Calculated properties

When unstrained HfB2 (P6/mmm) is measured, the volume is 9.90 Å³/atom (diffraction).
Task: estimate the DFT (r2SCAN) result for hexagonal HfB2 (under uniaxial strain of +1.5% in the [11-20] direction).
Answer: volume per atom 10.0 Å3/atom

Task: estimate the PET-OMat-S+D3(BJ) (machine-learned potential) result for monoclinic Cd2 Mg1 S1 Se1 Te1 (space group Cm, #8).
Answer: formation energy per atom -0.72 eV per atom

Q: What does DFT-LDA give for orthorhombic NiS2 (nickel sulfide) (space group Pnnm, #58)?
A: The D(E) averaged from about 0.2 eV below to about 0.2 eV above EF is 0.716 states/eV per atom.

Q: What does PBEsol+DMFT give for Cu3Au-type TiIr3 ((001) plane strained biaxially by -1%)?
A: The largest paramagnetic-state d-shell local moment at long times is 0.056 Bohr magnetons, the largest equal-time local magnetic moment of any d shell is 1.565 Bohr magnetons and the mass enhancement m*/m is 1.016.

Q: What does sX-LDA give for rhombohedral C2 Cd1 Ni1 O6 (space group R-3, #148) ((0001) plane strained biaxially by +1%)?
A: The calculated Eg is 5.27 eV.

Task: estimate the TASK result for cubic F1 Na3 O4 Se1 (space group P-43m, #215).
Answer: electron effective mass m* 0.96 m_0

Q: What does MS-B86bl give for trigonal YScAu2Ge2 (yttrium scandium gold germanide) (space group P3m1, #156) ((0001) plane strained biaxially by -0.8%)?
A: The calculated Eg is 0.00 eV.

Q: What does WC give for CaAl2Si2-type BaMg2As2 (space group P-3m1, #164)?
A: The calculated lowest direct bandgap is 1.336 eV.